formula & space group & method & result & observed \\
\hline
monoclinic TlCoInCl$_6$ & C2, #5 & r²SCAN+U+rVV10 shifted to the HSE06 gap & refractive index at 589 nm for light polarized along a 1.87; index of refraction along b at a wavelength of 589 nm 1.88; n$_c$(589 nm) 1.89 & - \\
tetragonal Sr$_2$Ti$_2$SbAsOF$_2$ & I4mm, #107 & r²SCAN shifted to the HSE06 gap & refractive index at 589 nm (E ⊥ c) 2.38; n$_c$(589 nm) 3.09 & - \\
Ca2MgSi2O7 & P-421m & r²SCAN shifted to the HSE06 gap & refractive index at 589 nm (E ⊥ c) 1.65; n$_c$(589 nm) 1.66 & refractive index = 1.632 (akermanite, at 589 nm, in the basal plane), refractive index = 1.64 (at 589 nm, along c) \\
triclinic Tl$_2$PbCrCl$_6$ & P$\bar{1}$, #2 & r²SCAN+U+rVV10 shifted to the HSE06 gap & refractive index at 589 nm for light polarized at 30° to b 2.00; index of refraction at 24° to the a-axis for a wavelength of 589 nm 2.02; RI at 589 nm (54° from the c axis) 2.07 & - \\
MnOF & R-3m & r²SCAN+U shifted to the HSE06 gap & refractive index at 589 nm (E ⊥ c) 2.54; n$_c$(589 nm) 2.40 & - \\
monoclinic AuBS$_2$ & C2/c, #15 & r²SCAN+rVV10 shifted to the HSE06 gap & index of refraction along b at a wavelength of 589 nm 2.31; refractive index at 589 nm nearly normal to the ab plane 2.70; index of refraction at 8° to the a-axis for a wavelength of 589 nm 2.75 & - \\
monoclinic Rb$_3$LaCe$_2$S$_6$ & C2/m, #12 & r²SCAN+rVV10 shifted to the HSE06 gap & index of refraction at 589 nm for light polarized perpendicular to the ab-plane 1.97; refractive index at 589 nm for light polarized along a 2.08; index of refraction along b at a wavelength of 589 nm 2.08 & - \\
rhombohedral Mg$_3$MoO$_6$ & R$\bar{3}$, #148 & r²SCAN shifted to the HSE06 gap & refractive index at 589 nm (E ⊥ c) 2.23; n$_c$(589 nm) 2.19 & - \\